Ag₂Sc [No. 139]; PBE; volume per atom: 19.0 A^3/atom
ZnCdMgO₃ [No. 156], under uniaxial strain of +3% in the [0001] direction; PET-OMAD-S (machine-learned potential); volume per atom: 13.3 A^3/atom
AlGaIn₂O₆ [No. 187], under biaxial strain of -3% in the (0001) plane; PBE; volume per atom: 11.2 A^3/atom
Ruddlesden–Popper Ti₂Sr₃O₇ [No. 139]; rigid-ion Morse (force field); volume per atom: 13.1 A^3/atom; vs lab value: volume = 12.92 Å³/atom (diffraction)
Cr3Ir [Pm-3n], -1.6% uniaxial strain along [110]; r2SCAN; volume per atom: 12.1 A^3/atom; vs lab value: unstrained Cr3Ir (Pm-3n): volume = 12.85 Å³/atom (diffraction)
AlH3 [R-3c], +2% uniaxial strain along [0001]; PET-OMAD-S (machine-learned potential); volume per atom: 8.1 A^3/atom; vs lab value: unstrained AlH3 (Pnnm): volume = 9.52 Å³/atom (293 K, diffraction)
Se [C2/m]; r2SCAN; volume per atom: 22.9 A^3/atom; vs lab value: Se (P21/c): volume = 29.25 Å³/atom (150 K, diffraction)
TiZrHf₂O₈ [No. 3]; MACE-MPA-0 (machine-learned potential); volume per atom: 13.8 A^3/atom
Mg₅PbS₃Se₃ [No. 8], 4 GPa; MS2; volume per atom: 24.2 A^3/atom
27R-silicon carbide, under uniaxial strain of -0.8% in the [112̄0] direction; PET-MAD-S 1.6 (machine-learned potential); volume per atom: 10.3 A^3/atom; vs lab value: unstrained SiC (27-layer polytype, R3m): volume = 10.34 Å³/atom (diffraction)
AlV₄InO₈ [No. 12]; PBE+U; volume per atom: 11.4 A^3/atom
PHF₂ [No. 19], under biaxial strain of -1.5% in the (001) plane; PET-OMat-S+D3(BJ) (machine-learned potential); volume per atom: 12.5 A^3/atom
AlIn₂Sb₂As [No. 156], under biaxial strain of +2.4% in the (0001) plane; r2SCAN; volume per atom: 32.1 A^3/atom
thallium gallium telluride (TlGaTe₂) [No. 166]; PET-OMAD-S (machine-learned potential); volume per atom: 27.9 A^3/atom; vs lab value: TlGaTe2 (I4/mcm): volume = 30.48 Å³/atom (diffraction)
PbSi₅Ge₆ [No. 156], under uniaxial strain of +3% in the [0001] direction; r2SCAN; volume per atom: 23.2 A^3/atom
NbTaSc₂N₄ [No. 156], P3m1 ordering, 30% unlike pairs; PET-OMAD-S (machine-learned potential); volume per atom: 10.6 A^3/atom
EuBi2Nb2O9 [Cmc21]; PBE+U; volume per atom: 14.5 A^3/atom
La2Ni2GaAs [Imm2], +1.5% biaxial strain in the (001) plane; PBEsol; volume per atom: 20.6 A^3/atom
HfGeSi₂O₈ [No. 119]; PBEsol; volume per atom: 10.1 A^3/atom
W₃TiSi₈ [No. 71]; PET-OMat-S (machine-learned potential); volume per atom: 13.8 A^3/atom
Ruddlesden–Popper potassium tetrafluoronickelate(II); r2SCAN; volume per atom: 14.7 A^3/atom; vs lab value: volume = 15.06 Å³/atom (diffraction)
Ga₂NiLi [No. 225]; MACE-MPA-0 (machine-learned potential); volume per atom: 12.9 A^3/atom
Sn₃GeSi₂N₈ [No. 6], under biaxial strain of +1% in the (001) plane; PBEsol; volume per atom: 13.6 A^3/atom
TaZrCN [No. 123], under uniaxial strain of +1.6% in the [001] direction; r2SCAN; volume per atom: 11.8 A^3/atom
Ta₂ZrN₃ [No. 12]; PET-OMat-S (machine-learned potential); volume per atom: 11.2 A^3/atom
Ti2HfMoC4 [P2/m]; r2SCAN; volume per atom: 10.7 A^3/atom
tetragonal perovskite BTO, under uniaxial strain of -4.5% in the [001] direction; SevenNet-0 (machine-learned potential); volume per atom: 13.2 A^3/atom; vs lab value: unstrained BaTiO3 (P4mm): volume = 12.86 Å³/atom (diffraction)
Ga5AlAs6 [Pmm2]; PBEsol; volume per atom: 22.7 A^3/atom
MgHgBe3S5 [R3m]; PET-OMat-S (machine-learned potential); volume per atom: 18.3 A^3/atom
MoWS₂Te₂ [No. 187], under uniaxial strain of -1.5% in the [11̄00] direction; LDA; volume per atom: 19.9 A^3/atom
HfCo₂Si₂ [No. 139], 16 GPa; PBEsol; volume per atom: 12.1 A^3/atom
CoTi₃B₈ [No. 191]; PBE; volume per atom: 8.2 A^3/atom